DFT-PBEsol gives the neutral V_Ru defect in ruthenium iron sulfide (RuFeS4) (space group P2/m, no. 10) (+1.5% biaxial strain in the (010) plane of the ordered structure, 24-atom supercell) (remark: doubtful) a cell spin magnetic moment of 0.350 μB and a highest spin magnetic moment among all atomic sites of 0.055 μB.

DFT-r2SCAN predicts that the Ti3CN2(001) surface (space group I4/mmm, no. 139) (12.7 Å thin film) has a mean nearest-neighbor separation of 2.093 Å, a z_max − z_min of the slab's atomic positions of 10.79 Å and a minimum interatomic distance of 2.020 Å.

DFT-PBEsol gives Cl substituting for Te in Pb3S2Te (space group P-3m1) (1 in 4) a computed highest occupied to lowest unoccupied eigenvalue gap of 0.000 eV.

PBE+D3(BJ) predicts that the Zn_Ga defect in indium gallium sulfide (InGaS2) (space group R3m, no. 160) (substituted fraction x = 1/7) has a lattice parameter a of 3.747 Å, a unit cell dimension c of 23.12 Å, an average of the 4 shortest interatomic distances from the doping site of 2.433 Å and a per-atom volume change ΔV/V_0 of -1.013 %.

HSE03 predicts that scandium gallium aluminum nitride (ScGa3Al2N6) (space group P3m1, no. 156) has a computed maximum bandgap in the neighbourhood of the Fermi energy of 3.475 eV and a computed highest occupied to lowest unoccupied eigenvalue gap of 3.475 eV.

DFT-PBE gives the intermetallic MgAg2(001) surface (space group Cmcm, no. 63) (9.5 Å thin film) a density of states N(E) averaged over approximately E_F ± 0.2 eV of 0.306 states/eV per atom.

DFT-PBE gives a sheet of Zn3SiGe2Cl18 an EA of 5.2 eV.

DFT-PBEsol predicts that the neutral B_i defect in lanthanum yttrium copper antimonide (LaYCu2Sb4) (space group P4mm, no. 99) (32-atom cell, μ_i = μ_i(pure element)) has an energy of formation of 2.5 eV.

MACE-MPA-0 (machine-learned potential) predicts that intermetallic La4Pb3 (space group I-43d, no. 220) has a V/N of 35 A^3/atom. Experiment gives it a volume of 33.81 Å³/atom (diffraction).

DFT-PBE predicts that TlInIBr (space group P4mm, no. 99) has a lattice parameter a of 4.168 Å, a unit cell dimension c of 8.353 Å, a volumetric mass density of 6.020 g/cm³, a mean nearest-neighbor separation of 3.452 Å and an average bond length from I to its 14 closest atoms of 3.895 Å.

PBE+D3(BJ) gives a sheet of CdCl2-type NiCl2 (space group R-3m) (2 layers) a mean nearest-neighbor separation of 2.387 Å, a thickness between the outermost atoms of 8.377 Å and a mean interlayer distance of 5.749 Å.

DFT-PBE gives the intermetallic TaNbRu2(110) surface (space group P4/mmm, no. 123) (4.3 Å thin film) a density of states N(E) averaged over approximately E_F ± 0.2 eV of 1.179 states/eV per atom.

DFT-PBEsol gives the Al_Co defect in cobalt disilicide (space group R-3m, no. 166) (1-in-8 doping, with -2.25% equibiaxial strain parallel to (111)) a lattice parameter a of 3.672 Å, a unit cell dimension c of 9.607 Å, an average of the 8 shortest interatomic distances from the doping site of 2.456 Å and a per-atom volume change ΔV/V_0 of 2.281 %.

RPBE gives Cd4HgTe5 (space group I-4) a hole effective mass (harmonic mean over directions) of 0.134 m_e.

DFT-r2SCAN predicts that manganese vanadium aluminum boride (Mn3VAl2B4) (space group Cm, no. 8) has a V/N of 9 A^3/atom.

DFT-PBE gives the (100) surface of In3Ga2AlP6 (space group C2) (18.0 Å film) an EA of 4.0 eV.

AM05 gives the B_C defect in hafnium titanium carbide (HfTiC2) (space group R-3m, no. 166) (substituted fraction x = 1/14) (remark: doubtful: it includes the strain energy of another functional's geometry) a substitution energy E_sub of 1.1 eV.

DFT-PBE gives the (001) surface of wolframite-type MnMoO4 (space group P2/c) (5.0 Å film) (remark: not the ground state) an ionization energy of 5.9 eV.

DFT-PBE predicts that Al5PAs3Sb (space group Imm2) has a computed smallest direct gap of 1.102 eV.

DFT-PBEsol gives the Ge_Sn defect in beta-tin nitride (substituted fraction x = 1/12) a lattice parameter a of 8.752 Å, a unit cell dimension c of 3.405 Å, an average of the 4 shortest interatomic distances from the doping site of 1.870 Å and a per-atom volume change ΔV/V_0 of -2.800 %.

PET-MAD-S 1.6 (machine-learned potential) gives hafnium molybdenum oxide (HfMoO5) (space group Pmn2_1, no. 31) a V/N of 14 A^3/atom.

SevenNet-0 (machine-learned potential) gives the MnP-type palladium monogermanide(001) surface (space group Pnma, no. 62) (9.3 Å thin film) a surface energy of 0.8 J/m^2.

DFT (LDA) predicts that a neutral O interstitial in SrMg2 (space group P63/mmc) (36-atom cell) has a maximum displacement of a host atom from its unrelaxed position of 0.138 Å.

DFT-PBEsol gives the neutral W_Bi defect (site 2 of 2) in bismuth zirconium tungsten oxide (Bi2ZrWO8) (space group C2, no. 5) (24-site supercell) an avg. 1NN radial relaxation around the defect (+ outward, − inward) of -0.255 Å and a maximum displacement of a host atom from its unrelaxed position of 0.512 Å.